Simulation summary

Compound  Space group  System  Method  Remark  Result  measured
Zr₄Ta₂SiC₄  C2/m, no. 12  4 GPa  v2-sregTM  -  D(E) averaged from about 0.4 eV below to about 0.4 eV above EF 0.327 states/eV per atom  -
chalcopyrite silver aluminum sulfide  I-42d, no. 122  (100) biaxial strain, ε = +2%  DFT-PBEsol  -  theoretical energy gap 1.7 eV  AgAlS2 (I-42d): band gap = 3.19 eV (the energy of the direct band-edge exciton, at 300 K, by thermoreflectance spectroscopy, on a single crystal)
Ge₃S₂Te₄  P3m1, no. 156  (0001) biaxial strain, ε = +1%  DFT (LDA)  -  D(E) averaged from about 0.2 eV below to about 0.2 eV above EF 0.671 states/eV per atom  -
Co₃PtNi₂ intermetallic  P2/m, no. 10  uniaxial strain ∥ [010]: +2.25%  EAM (force field)  -  volume per atom 12 Å³ per atom  -
Cu₂TlAlSe₄ (copper thallium aluminum selenide)  I-42m, no. 121  -  DFT-PBEsol  -  enthalpy of formation -0.4 eV atom⁻¹  -
Al₃GaS₄F₄  P3m1, no. 156  -  rVV10  -  B0 36 GPa  -
NiAuPd₃Al intermetallic  P-6m2, no. 187  at the lattice parameters of NiAuPd₃In  DFT-HSE06  -  theoretical energy gap 0.0 eV  -
ZnTe  I4/m  -  DD-RSH-CAM  -  theoretical smallest valence-to-conduction band gap at the same k-point 2.398 eV  ZnTe (cubic, F-43m): band gap = 2.26 eV (300 K)
TiMnAg₆ intermetallic  P4/mmm, no. 123  at the lattice parameters of TiMnPd₆  BEEF-vdW  -  D(E) averaged from about 0.2 eV below to about 0.2 eV above EF 0.797 states/eV per atom; degree of spin polarisation around EF -6.99 %; largest atomic spin magnetic moment 4.034 μB  -
A15 niobium-germanium  -  -1.5% biaxial strain in (111), no Poisson relaxation  SG4  -  theoretical energy gap 0.0 eV  unstrained Nb3Ge (Pm-3n): band gap = 0 eV (a metal, no gap)
Pt₂Cu₃Au₃ intermetallic  Pm, no. 6  Pm atomic arrangement with 43% mixed pairs  DFT-r2SCAN  -  volume per atom 15 Å³ per atom  -
NaAgMnTe2  Cm  -  DFT-HSE06  -  largest atomic spin magnetic moment 4.464 μB  -
Hf3Zr3FeSb2  P-62m  -  DFT (LDA)  doubtful: it includes the strain energy of another functional's geometry  enthalpy of formation -0.6 eV atom⁻¹  -
PbLaAlS₄ (lead lanthanum aluminum sulfide)  P2₁/m, no. 11  at the lattice parameters of BaLaAlS₄  DFT-r2SCAN  doubtful  effective mass of electrons 1.17 mₑ  -
MgZnGe  P63/mmc  -  optB88-vdW  -  theoretical energy gap 0.0 eV  -
Ba₃CaLa₂N₄ (barium calcium lanthanum nitride)  Pm, no. 6  3 GPa  DFT-r2SCAN  -  volume per atom 24 Å³ per atom  -
Pt₂FePd intermetallic  Imm2, no. 44  -  DFT-PBEsol  -  density 15.96 g/cc; average nearest-neighbor distance 2.590 angstrom; unit-cell edge length a 2.747 angstrom; unit-cell parameter b 4.572 angstrom; lattice parameter c 9.156 angstrom; mean bond length between the Pd site and its 2 nearest neighbours 2.577 angstrom  -
Mn₂GeSe₄  I-42m, no. 121  -  MACE-MPA-0 (machine-learned potential)  -  volume per atom 26 Å³ per atom  Mn2GeSe4 (Pnma): volume = 23.35 Å³/atom (diffraction)
CdZnSSe  P6₃mc, no. 186  (10-10) biaxial strain, ε = +2%  DFT-r2SCAN  -  volume per atom 25 Å³ per atom  -
scheelite calcium tungstate  -  -  DFT-r2SCAN  -  GH 38.09 GPa; Hill Young's modulus EH 99.40 GPa; C11 152.3 GPa; C12 68.34 GPa; C13 47.99 GPa  shear modulus = 37.4 GPa (scheelite, single crystal, 298 K, isotropic average), Young's modulus = 96 GPa, C11 = 143 GPa (single crystal, 293 K), C12 = 61 GPa (scheelite, single crystal, 298 K), C13 = 50.4 GPa (single crystal, 293 K)
Rb₃RhO₄ (rubidium rhodium oxide)  I4/mmm, no. 139  uniaxial strain ∥ [100]: -3%, transverse dimensions constant  DFT-HSE06  -  largest atomic spin magnetic moment 0.920 μB  -
Ge3Si3N8  C2  on the lattice of Sn3Si3N8  DFT-r2SCAN  -  effective mass of electrons 0.24 mₑ  -
Au₂InBi intermetallic  P4/mmm, no. 123  uniaxial strain ∥ [100]: -0.75%  PET-MAD-S 1.6 (machine-learned potential)  -  E(ε) − E(0) 0.141 meV atom⁻¹; uniaxial stress (tension positive) -0.177 GPa  -
BaAgAsS₄  I-4, no. 82  -  r²SCANh  -  theoretical smallest valence-to-conduction band gap at the same k-point 2.903 eV  -
bcc Y  Im-3m  at 2 GPa  PET-OMat-S (machine-learned potential)  -  C11 22.47 GPa; C12 50.16 GPa; C44 19.20 GPa  -
LiSbSe₂  R-3m, no. 166  -  DFT (LDA)  -  effective mass of electrons 0.17 mₑ  -
Li2CaAg2P2  R-3m  -2.4% biaxial strain in the (10-10) plane, other dimensions held  DFT-HSE06  -  theoretical energy gap 0.0 eV  -
Mg2ZnAl  P1  -  DFT (LDA)  doubtful: it includes the strain energy of another functional's geometry  E − E(Amm2 ordering) -5.176 meV atom⁻¹  -
Rh₃Tl₄ intermetallic  R-3m, no. 166  -  DFT-r2SCAN  -  enthalpy of formation 0.1 eV atom⁻¹  -
CsVAs₂O₇  C2, no. 5  -  vdW-DF-cx  -  magnetization M 0.2 μB/atom  -
Ga₄TaNb₃O₁₆ (gallium tantalum niobium oxide)  C2, no. 5  uniaxial strain ∥ [001]: -2.4%  evGW0@r²SCAN  -  theoretical smallest valence-to-conduction band gap at the same k-point 5.263 eV  -
NiLi₂Mn₂O₆ (nickel lithium manganese oxide)  R3, no. 146  -  DFT-PBEsol  -  theoretical energy gap 0.9 eV  -